crystal  space group  case  functional  volume [Å3/atom]  measured
Co3Ge2Nb3Si  #189  -2% (10-10) biaxial strain  PET-OMat-S (machine-learned potential)  14  -
NNb  #109  -  r²SCAN  11  NNb (Fm-3m): volume 10.52 Å³/atom (diffraction)